| Crystal | Symmetry | System | Functional | Remark | Result |
|---|---|---|---|---|---|
| EuPd15Se32 | P1 | - | r2SCAN+rVV10 | - | formation energy from the elements -0.36 eV atom⁻¹ |
| monoclinic TiB₃O₆ | C2/c | - | r2SCAN meta-GGA | - | bulk modulus B 126 GPa |
| cubic calcium rhodium boride (Ca₂Rh₆B) | Fm3̄m | (111)-oriented surface | GGA-PBEsol | - | electron work function 3.97 eV |
| hexagonal cadmium metaborate | P6₃ | - | a hybrid's calculation of manganese's light (HSE06 ΔSCF on r2SCAN+U's structure, scaled to measurement) | - | E_em(Mn²⁺) 2.3 eV |
| orthorhombic intermetallic CsPt₃In₅Ga | Pmmn | - | r2SCAN+rVV10 | - | formation energy from the elements -0.48 eV atom⁻¹ |
| rhombohedral potassium calcium mercury fluoride (K₂CaHgF₆) | R3 | - | HSE06 hybrid DFT | - | calculated band gap 5.22 eV |
| tetragonal magnesium cadmium telluride (Mg₄CdTe₅) | I4̄ | - | r2SCAN+rVV10 | - | cell volume per atom 33.6 A^3/atom |
| orthorhombic sodium digermanate | Pbca | - | r2SCAN meta-GGA | - | calculated band gap 3.43 eV |
| monoclinic gallium iridium vanadium oxide (GaIrV₂O₈) | C2/m | - | r2SCAN+U | - | density 5.74 g cm⁻³; decomposition energy (negative if stable) 25 meV/atom |
| Y5Ge3 | P63/mcm | - | r2SCAN meta-GGA | - | shear modulus μ 56 GPa; elastic modulus (E) 133 GPa |
| trigonal cadmium zinc telluride (CdZn₄Te₅) | P3m1 | - | r2SCAN+rVV10 | - | calculated E_g (direct) 1.42 eV |
| orthorhombic intermetallic Sc₅CoGa₂(201) surface | Pbam | - | r2SCAN meta-GGA | - | surface energy σ 1.31 J m-2 |
| CsHf6O11N | C2/c | - | r2SCAN meta-GGA | - | density 6.62 g cm⁻³; decomposition energy (negative if stable) 97 meV/atom; atomisation energy per atom 7.30 eV atom⁻¹ |
| tetragonal intermetallic HfTiAu₂ | P4mm | - | r2SCAN meta-GGA | the magnetic order is undecided | magnetic moment per atom 0.00 Bohr magnetons per atom |
| trigonal intermetallic Co₇Ni₂(21̄1̄1) surface | P3̄1m | - | r2SCAN meta-GGA | - | surface energy σ 2.27 J m-2 |
| TiP2 | I4/mcm | - | r2SCAN meta-GGA | - | bulk modulus B 137 GPa |
| tetragonal barium strontium hafnium oxide (Ba₃SrHf₄O₁₂) | I4/mmm | - | a symmetry test for polarity (on r2SCAN's structure) | - | ideal switching field 0 MV/cm |
| trigonal copper zinc titanium nitride (CuZnTi₄N₃) | P3m1 | - | r2SCAN meta-GGA | - | formation energy from the elements -1.34 eV atom⁻¹ |
| monoclinic lithium vanadium molybdenum oxide (LiVMoO₆) | P2₁/m | - | r2SCAN+rVV10 | - | calculated band gap 2.98 eV |
| KBaAlTe3 | Pnma | - | r2SCAN+rVV10 | - | formation energy from the elements -1.32 eV atom⁻¹ |
| Ba2Sr2Be2(CN2)3N2 | P4/mbm | - | r2SCAN meta-GGA | - | density 4.23 g cm⁻³; decomposition energy (negative if stable) 29 meV/atom; atomisation energy per atom 5.50 eV atom⁻¹ |
| trigonal titanium nitride (Ti₅N₆) | P3 | - | r2SCAN meta-GGA | - | formation energy from the elements -1.76 eV atom⁻¹ |
| cubic yttrium bismuth oxide (Y₃BiO₆) | Ia3̄ | (111)-oriented surface | r2SCAN meta-GGA | - | valence band maximum below the vacuum level 4.76 eV |
| trigonal lutetium zirconium arsenide (LuZr₂As₃) | P3̄m1 | - | r2SCAN meta-GGA | - | shear modulus μ 69 GPa; elastic modulus (E) 171 GPa |